Task: estimate the vdW-DF result for SnO (Cmce) (started as Cmce).
Answer: volume 21.3 Å³ per atom
In experiments on SnO (P4/nmm), the volume is 17.48 Å³/atom (diffraction).

Q: What does PET-MAD-S 1.6 (machine-learned potential) give for YCu4Al8 (No. 139)?
A: The volume is 14.9 Å³ per atom.

Q: What does PBE give for FeRuCo3Ni3 (No. 115)?
A: The lattice constant a is 3.600 Å, the lattice constant c is 7.051 Å, the density is 9.262 g/cm³, the mean distance to the nearest neighbour is 2.505 Å, the shortest distance from Ru to its first shell of neighbours is 2.534 Å and the longest distance from Ru to its first shell of neighbours is 2.549 Å.

Task: estimate the PBEsol result for Li2AuP (No. 194) (+2.4% equibiaxial strain in (0001)) (remark: without LO-TO splitting).
Answer: highest zone-center phonon 438 cm⁻¹

Q: What does PET-OMAD-S (machine-learned potential) give for Ca2Mg4PBi3 (No. 156) (remark: without LO-TO splitting)?
A: The highest zone-center phonon is 296 cm⁻¹.

Task: estimate the bond-order (force field) result for Cd2SeTe (No. 156) (+0.75% equibiaxial strain in (0001)).
Answer: volume 31.0 Å³ per atom

Task: estimate the LDA result for AsVSe4 (P-6m2) (remark: doubtful: it includes the strain energy of another functional's geometry).
Answer: formation energy -0.28 eV per atom

Task: estimate the PBEsol result for La5AlO9 (P3m1).
Answer: density 6.441 g/cm³, mean distance to the nearest neighbour 2.297 Å, lattice constant a 3.830 Å, lattice constant c 17.56 Å and mean distance from the Al site to its 4 nearest neighbours 2.115 Å

Q: What does PET-OMat-S+D3(BJ) (machine-learned potential) give for YAlN2 (No. 156)?
A: The bulk modulus is 135 GPa.

Q: What does PET-OMAD-S (machine-learned potential) give for Ca6AuMg (No. 12)?
A: The volume is 33.2 Å³ per atom.

Q: What does PBE give for BaSrRu2O6 (No. 44) (+0.8% equibiaxial strain in (001))?
A: The longest distance from Ru to its first shell of neighbours is 2.038 Å and the strain normal to the (001) plane is -0.665 %.

Q: What does PBEsol give for Zr6CN3 (No. 146)?
A: The computed band gap is 0.00 eV.